DFT results

- hexagonal ordered InSe0.5S0.5 (space group No. 187): GW (G0W0@PBEsol) calculated smallest direct gap 1.044 eV
- HfSi2 (space group Fddd): MACE-MPA-0 (machine-learned potential) formation energy -0.5 eV/atom
- antiperovskite ClNa3O, biaxial ε∥ = +1%, (001) plane: DFT (PBE) energy relative to the unstrained cell 0.871 meV/atom, mean in-plane stress, positive in tension 0.720 GPa
- orthorhombic AlBN2 (space group No. 38), at 1 GPa: HSE06@PBE calculated band gap 4.5 eV
- monoclinic NiSi4TiZr2 (space group No. 6), -1% axial strain in the [010] direction: DFT (PBE) volume 16 Å³/atom
- hexagonal MoN2V (space group No. 194), under biaxial strain of +1.6% in the (0001) plane, other dimensions fixed: DFT (PBE) mean distance to the nearest neighbour 2.117 Å, shortest distance from V to its first shell of neighbours 2.089 Å, longest distance from V to its first shell of neighbours 2.089 Å
- alpha-titanium (space group No. 194): DFT (r2SCAN) volume 17 Å³/atom [experimental value: volume 17.66 Å³/atom (diffraction)]
- cubic perovskite cesium magnesium fluoride, -3% axial strain in the [111] direction: HSEsol calculated smallest direct gap 8.909 eV
- tetragonal InN2Y (space group No. 123): DFT (PBEsol) (remark: doubtful) density of states within about 0.2 eV of the Fermi level 0.039 states/eV per atom
- rhombohedral Ag2CMg2O (space group No. 160), biaxial ε∥ = -0.8%, (0001) plane: DFT (PBEsol) volume 15 Å³/atom
- tetragonal Li6O4Zn (space group No. 137): SCAN hole mass (harmonic mean over directions) 1.931 m_e
- rhombohedral AgCo2Cu2 (space group No. 166): MACE-MPA-0 (machine-learned potential) volume 13 Å³/atom
- orthorhombic NbS8Ti2V (space group No. 47): DFT (r2SCAN) density of states within about 0.4 eV of the Fermi level 0.386 states/eV per atom, spin polarisation near the Fermi level 50.39 %, largest spin moment on one atom 1.410 μB
- orthorhombic CHf2N3Ti2 (space group No. 25), shear strain of +1.8% between the [010] and [001] directions: DFT (PBE) calculated band gap 0.0 eV
- Sr2HoMn3O7 (space group Pmmm): PBE+U volume 14 Å³/atom
- CsCl-type CsAu (space group Pm-3m), +1.2% uniaxial strain along [001]: PBE+D4 energy relative to the unstrained cell 0.321 meV/atom, uniaxial stress, positive in tension 0.207 GPa
- rhombohedral ordered Cd0.6Hg0.4S0.6Se0.4 (space group No. 160): AM05 (remark: doubtful: it includes the strain energy of another functional's geometry) formation energy -0.4 eV/atom
- rhombohedral BIn3P4 (space group No. 160): PET-OMAD-S (machine-learned potential) formation energy 0.1 eV/atom
- hexagonal Mg2O3Zn (space group No. 187): DFT (PBEsol) formation energy -2.3 eV/atom
- A-lanthanum oxide, under biaxial strain of -2.4% in the (0001) plane, other dimensions fixed: DFT (PBE) lowest optical phonon at the zone centre (negative if imaginary) 104.2 cm⁻¹
- monoclinic ordered Sn0.25Si0.75O2 (space group No. 12): rigid-ion Morse (force field) volume 9 Å³/atom
- trigonal Al2Ge2O5 (space group No. 164): rVV10 (remark: without LO-TO splitting) highest zone-center phonon 628 cm-1
- Be12Ta (space group I4/mmm): PET-OMat-S (machine-learned potential) formation energy -0.2 eV/atom
- rhombohedral B2NP (space group No. 160), biaxial ε∥ = -1.5%, (0001) plane: PET-OMAD-S (machine-learned potential) lowest optical phonon at the zone centre (negative if imaginary) 279.8 cm⁻¹